DFT results

1. D022 TaNi3 (space group I4/mmm), -1.2% biaxial strain in the (100) plane: HSE06 hybrid DFT theoretical energy band gap 0.0 eV
2. Cd4SnSe5 (space group I4/mmm), +1% uniaxial strain along [110]: r2SCAN meta-GGA lowest q = 0 optical phonon frequency ν_opt (minus sign if imaginary) 32.03 1/cm
3. Ti2MoNi (space group P4/mmm): r2SCAN meta-GGA phonon contribution to the basal-plane electrical resistivity at room temperature 27.00 uOhm cm, phonon-limited resistivity along the c axis at room temperature 38.02 uOhm cm, electron-phonon mass enhancement parameter λ 0.598, mean free path le of conduction electrons at room temperature 3.692 nm
4. SnNi₂La (space group R3̄m): HSE12s+SOC V/N 20 Å3/atom
5. SnCuZr (space group P6₃mc), under biaxial strain of +1.5% in the (0001) plane: PET-OMAD-S (machine-learned potential) (remark: without LO-TO splitting) highest phonon wavenumber at q = 0 (without LO–TO splitting) 201 1/cm
6. Al₂GaIn₅O₁₂ (space group P1): HSE06 hybrid DFT Γ-point frequency of the computational cell's topmost phonon branch 718.1 1/cm, mixing energy relative to In₃AlO₆ and Ga₃AlO₆ in the R3̄ structure 14.93 meV per atom
7. TaN (space group P63/mmc): r2SCAN+SOC N(E) within ~0.4 eV of EF 0.237 states/eV per atom
8. chalcopyrite GaCuSe₂: HSE06 hybrid DFT theoretical energy band gap 1.4 eV [lab value: band gap 1.68 eV (chalcopyrite)]
9. CuRb₂F₅ (space group P4/mmm): r2SCAN meta-GGA (remark: not the ground state) V/N 18 Å3/atom
10. GaRh₂Li (space group Fm3̄m): r2SCAN meta-GGA N(E) within ~0.2 eV of EF 0.619 states/eV per atom, average band velocity magnitude at EF 5.937 10⁵ m/s
11. TiZrBe₄ (space group Immm), under biaxial strain of -1% in the (001) plane: SOGGA N(E) within ~0.2 eV of EF 0.531 states/eV per atom, energy relative to the unstrained structure 2.241 meV per atom, ⟨σ∥⟩ (tension positive) -2.958 GPa
12. LuNaS₂ (space group R3̄m): r2SCAN meta-GGA Γ-point frequency of the computational cell's topmost phonon branch 290.1 1/cm
13. YRbS₂ (space group P6₃/mmc), under biaxial strain of +1.5% in the (101̄0) plane: r2SCAN50+SOC theoretical Eg^dir 6.627 eV, energy relative to the unstrained structure 3.687 meV per atom, ⟨σ∥⟩ (tension positive) 1.425 GPa
14. TiV2Ru (space group F-43m): SevenNet-0 (machine-learned potential) V/N 14 Å3/atom
15. InBa₂O₃Br (space group P4/nmm), (001) plane strained biaxially by +2%, remaining dimensions unchanged: r2SCAN+D3(BJ) lowest q = 0 optical phonon frequency ν_opt (minus sign if imaginary) 37.40 1/cm, average electronic part of the relative permittivity 3.984, directionally averaged long-wavelength refractive index 1.996
16. Pt₅CdP (space group P4/mmm): r2SCAN meta-GGA mass density 16.90 g cm⁻³, average nearest-neighbor distance 2.531 Å, lattice parameter along the a axis 3.935 Å, unit cell dimension c 7.101 Å, average nearest-neighbor distance at the 12-coordinate Cd site 2.857 Å
17. AlGaYAs₃ (space group C222₁): r2SCAN meta-GGA average electron effective mass 0.40 m₀
18. Zn₄CdTe₅ (space group P3m1), under biaxial strain of -1% in the (0001) plane: DFT (PBEsol) V/N 29 Å3/atom
19. AlScN2 (space group C2/m), +3% biaxial strain in the (100) plane, other dimensions held: r2SCAN meta-GGA average electronic part of the relative permittivity 7.276, directionally averaged long-wavelength refractive index 2.697
20. AuCd2GaO4 (space group I-42m): MACE-MPA-0 (machine-learned potential) (remark: without LO-TO splitting) highest phonon wavenumber at q = 0 (without LO–TO splitting) 591 1/cm
21. NiZr₃O (space group Cmcm), under biaxial strain of -0.75% in the (010) plane: PET-OMAD-S (machine-learned potential) lowest q = 0 optical phonon frequency ν_opt (minus sign if imaginary) 104.9 1/cm
22. W (space group Ibam): r2SCAN meta-GGA V/N 16 Å3/atom [lab value: W (Im-3m): volume 15.85 Å³/atom (298 K, diffraction)]
23. VLiNaKSe₄ (space group I4̄): PET-MAD-S 1.6+D3(BJ) (machine-learned potential) Γ-point frequency of the computational cell's topmost phonon branch 374.1 1/cm
24. Au₄AgMg₂ (space group I4/mmm): optB86b-vdW N(E) within ~0.2 eV of EF 0.338 states/eV per atom